[GW (G0W0 from PBE)] tetragonal TiSnS4 in I-4, no. 82, +1.5% uniaxial strain along [001]: calculated direct band gap = 2.353 eV
[PBE] HfSe2, ultrathin sheet, +0.8% uniaxial strain in its plane, at right angles to a shortest lattice vector: strain energy per atom = 0.578 meV atom⁻¹, uniaxial membrane stress (negative in compression) = 0.559 N/m
[MACE-MPA-0 (machine-learned potential)] Ti3CrW2N6 in P-6: formation energy from the elements = -0.81 eV/atom
[LDA] AlBAs2 in P-3m1: volume per atom = 17.0 Å^3/atom
[PBE] orthorhombic MnCu7Sb4 in Amm2, no. 38: longest Mn bond length in the first coordination shell = 2.871 angstrom
[GFN1-xTB (tight binding)] Sn5Ge7Si4 in P3m1, +1.5% shear strain between [1-100] and [11-20]: strain energy per atom = 0.174 meV atom⁻¹, tangential stress = 0.266 GPa
[SevenNet-0 (machine-learned potential)] B1 PbSe: volume per atom = 30.1 Å^3/atom; vs expt.: volume = 28.67 Å³/atom (298 K, diffraction)
[rev-vdW-DF2] HgCl2 in R-3m: volume per atom = 25.9 Å^3/atom; vs expt.: HgCl2 (Pnma): volume = 27.37 Å³/atom (diffraction)
[SCAN] rhombohedral La3LuO6 in R-3, no. 148 (remark: doubtful): directionally averaged hole effective mass (harmonic mean) = 2.342 m₀
[PBE] rhombohedral ordered Sc0.4In0.4Ga0.2N in R3m, no. 160: calculated energy gap = 1.02 eV
[PBE0@PBE] Y2InGaO6 in P-6m2, +1% biaxial strain in the (0001) plane: calculated direct band gap = 4.965 eV
[PBEsol] rhombohedral Li2ZrTeO6 in R3, no. 146: formation energy from the elements = -2.14 eV/atom
[HSE06@PBE] defect chalcopyrite CdGa2S4 in I-4, no. 82, -1.5% uniaxial strain along [100]: calculated direct band gap = 3.136 eV; vs expt.: unstrained CdGa2S4 (thiogallate, I-4): smallest direct gap = 3.25 eV (300 K, forbidden transition, optical)
[PET-OMat-S (machine-learned potential)] monoclinic ordered Sn1.5GeSi0.5N4 in C2/m, no. 12: lowest optical phonon frequency at Γ (imaginary shown as negative) = 128.6 cm⁻¹
[PBEsol] cubic TaCoW2 in F-43m, no. 216 (remark: not the ground state): density of states N(E) averaged over approximately E_F ± 0.2 eV = 0.800 states/eV per atom, average v_F = 2.822 10⁵ m/s, electron spin polarization in an energy window around E_F = 4.34 %, polycrystalline shear modulus in the Voigt-Reuss-Hill approximation = 96.48 GPa, isotropic Young's modulus in the Voigt–Reuss–Hill (VRH) scheme = 257.8 GPa, C11 = 360.8 GPa
[SCAN] orthorhombic PtTi2 in Immm, no. 71: density of states N(E) averaged over approximately E_F ± 0.4 eV = 1.370 states/eV per atom
[TPSS] trigonal ordered In0.25Ga0.75N in P3m1, no. 156: volume per atom = 12.6 Å^3/atom
[PBEsol] tetragonal SiPb in I-4m2, no. 119 (remark: doubtful: the cell is unstable against strain in DFT): C11 = 57.59 GPa, C12 = 90.98 GPa, C13 = 39.86 GPa, C33 = 94.12 GPa, C44 = 21.57 GPa
[r²SCAN] InNbO4 in P-4m2, at 4 GPa (remark: doubtful): CBM effective mass = 0.72 m₀
[r2SCAN+rVV10] InGa3Se3S in P3m1, at 4 GPa: volume per atom = 22.6 Å^3/atom
[PBEsol] half-Heusler YPtBi, -4.5% biaxial strain in the (111) plane, other dimensions held (remark: without LO-TO splitting): highest Γ-point phonon frequency = 197 cm⁻¹
[HSE06@PBE] monoclinic ordered Sn0.5Si0.5O2 in P21, no. 4, at 3 GPa: calculated energy gap = 4.08 eV
[r²SCAN] β-NaFeO2-type LiInSe2: formation energy from the elements = -1.06 eV/atom
[PBE] tetragonal Ti2Nb2Co5Ni in P4/mmm, no. 123, -0.75% uniaxial strain along [110]: net spin moment = 0.43 μB per atom